DFT results

crystal	symmetry	case	experiment	method	volume [Å³/atom]
Rb₂Sn₂H₅Br	P4/mmm, tetragonal	-	-	DFT-PBE	22.6
tetragonal zirconia	-	uniaxial strain ε = -0.5% along [110]	unstrained ZrO2 (P42/nmc): volume 11.13 Å³/atom (diffraction)	PET-OMat-S (machine-learned potential)	11.5
copper aluminum oxide	I4mm, tetragonal	at a pressure of 8 GPa	CuAlO2 (R-3m) at ambient pressure: volume 10.04 Å³/atom (diffraction)	DFT (LDA)	10.8
Ni₂Cu₅	C2/m, monoclinic	-	-	DFT-PBEsol	11.0
NdAlGe	I4₁md, tetragonal	-1.2% (001) biaxial strain	-	SevenNet-l3i5 (machine-learned potential)	22.2
α-PbO2-type SnO2	Pbcn	+2% biaxial strain in the (010) plane	unstrained SnO2 (P42/mnm): volume 11.97 Å³/atom (diffraction)	PET-MAD-S 1.6 (machine-learned potential)	12.1
K₂MgNiF₆	Fm-3m, cubic	at a pressure of 5 GPa	-	PET-OMat-S (machine-learned potential)	12.6
TaMnFe₄	P-6m2, hexagonal	-	-	DFT-PBEsol	12.1
TiNbV₂N₄	P3m1, trigonal	-	-	DFT (LDA)	10.6
Ta₄CN₃	Pm-3m, cubic	-	-	DFT-PBE	10.9
Tl2HI	P4/mmm	at 1 GPa	-	DFT-PBEsol	26.1
SnGe3S4	Cmmm	-	-	PET-OMat-S (machine-learned potential)	21.3
WTaSe₃Te	P3m1, trigonal	uniaxial strain ε = -1.6% along [11-20]	-	PBE+D3(BJ)	21.4
Cd3SeTe2	C222	-1.5% biaxial strain in the (100) plane	-	DFT-r2SCAN	29.1
ordered Si₀.₅Ge₀.₅	Cm, monoclinic	uniaxial strain ε = +3% along [100]	-	Tersoff (force field)	23.7
ordered Sn₀.₃₇₅Ge₀.₆₂₅	Pm, monoclinic	-0.5% (001) biaxial strain	-	RPBE	29.5
Sr₂ZrGeS₆	P-3m1, trigonal	at a pressure of 4.5 GPa	-	DFT-PBEsol	20.5
Ca3CrReSe7	I4mm	-	-	DFT-PBEsol	24.0
NbNi3	Pmmn	-1% biaxial strain in the (001) plane	unstrained NbNi3 (Pmmn): volume 12.44 Å³/atom (diffraction)	PET-MAD-S 1.6 (machine-learned potential)	11.9
Na₂PtO₂	Immm, orthorhombic	uniaxial strain ε = +1.5% along [001]	unstrained Na2PtO2 (Immm): volume 13.71 Å³/atom (diffraction)	DFT-r2SCAN	13.6
AuTe₂Cl	Cmcm, orthorhombic	at a pressure of 0.5 GPa	AuTe2Cl (Cmcm) at ambient pressure: volume 26.16 Å³/atom (diffraction)	DFT-PBEsol	25.9
CeAlGe	I41md	+3% uniaxial strain along [100]	-	DFT-PBEsol	21.8
ordered ZnSe₀.₅Te₀.₅	R3m, rhombohedral	-	-	SevenNet-l3i5 (machine-learned potential)	26.6
Gd₂IrGa₃	P6₃/mmc, hexagonal	-	-	PBE+U	19.4
germanium ditelluride	P4₂/mnm, tetragonal	-	-	DFT-PBE	31.5
Na6ZnGa2	R-3m	-	-	DFT-PBE	27.0
ScGe₂SbTe₅	P3m1, trigonal	-	-	rev-vdW-DF2	29.2
W₂Mo₂S₃Te₅	Pm, monoclinic	uniaxial strain ε = +0.75% along [100]	-	PBE+D3(BJ)	22.0
Y₆ScAlN₈	C2/m, monoclinic	-	-	DFT (LDA)	12.9
rock-salt sodium bromide	-	-	volume 26.64 Å³/atom (diffraction)	r2SCAN+D3(BJ)	25.6
PbMgSeTe	R3m, rhombohedral	-	-	vdW-DF	30.2
In7P6As	Imm2	-1.5% uniaxial strain along [001]	-	PET-OMat-S (machine-learned potential)	26.8